tetragonal Rh2Pt [I4/mmm, #139] was studied in AM05 (remark: doubtful: it includes the strain energy of another functional's geometry), where its formation energy equals -0.01 eV per atom.
Within PET-OMat-S+D3(BJ) (machine-learned potential), trigonal CdRbSbBr6 [P312, #149] is found to have a volume of 36.8 Å³ per atom.
Within M11, Zn4S2SeTe [Cm] is found to have a computed band gap of 6.93 eV.
Within DFT (PBEsol), orthorhombic germanium(IV) sulfide [Fdd2, #43] (+1.6% uniaxial deformation along [010]) is found to have a lowest optical phonon at the zone centre (negative if imaginary) of 30.62 cm⁻¹.
Within DFT (LDA), AuIn2 [Fm-3m] is found to have a volume of 22.5 Å³ per atom. When it is measured, the volume is 22.91 Å³/atom (diffraction).
hexagonal GaAuNb4C2 [P-6m2, #187] was studied in DFT (LDA) (remark: doubtful: it includes the strain energy of another functional's geometry), where its formation energy equals -0.53 eV per atom.
orthorhombic CuPt2Nb [Pmmm, #47] was studied in DFT (r2SCAN), where its lowest optical phonon at the zone centre (negative if imaginary) equals 100.4 cm⁻¹.
Within SevenNet-l3i5 (machine-learned potential), tetragonal CoCd4 [I4/m, #87] (remark: without LO-TO splitting) is found to have a highest zone-center phonon frequency of 172 cm⁻¹.
Within hybrid DFT (HSE06), hexagonal TiWGe2 [P-6m2, #187] is found to have a computed band gap of 0.00 eV.
orthorhombic stannic oxide [Pbca, #61] was studied in hybrid DFT (HSE06), where its lowest optical phonon at the zone centre (negative if imaginary) equals 86.04 cm⁻¹.
1T-palladium diselenide was studied in DFT (LDA), where its density of states within about 0.4 eV of the Fermi level equals 0.409 states/eV per atom.
Within DFT (r2SCAN), rhombohedral Ag3SbO4 [R3c, #161] is found to have a formation energy of -0.64 eV per atom.
Within DFT (r2SCAN), Nb2Pt [I4/mcm] is found to have a density of states within about 0.2 eV of the Fermi level of 0.861 states/eV per atom.
Within r2SCAN+rVV10, TaFeIrZn [F-43m] is found to have a formation energy of -0.31 eV per atom.
stannite copper zinc tin sulfide (+2.25% uniaxial deformation along [100], cell otherwise fixed) was studied in N12, where its lowest optical phonon at the zone centre (negative if imaginary) equals 76.67 cm⁻¹.
InAl4P5 [R3m] was studied in DFT (r2SCAN), where its formation energy equals -0.65 eV per atom.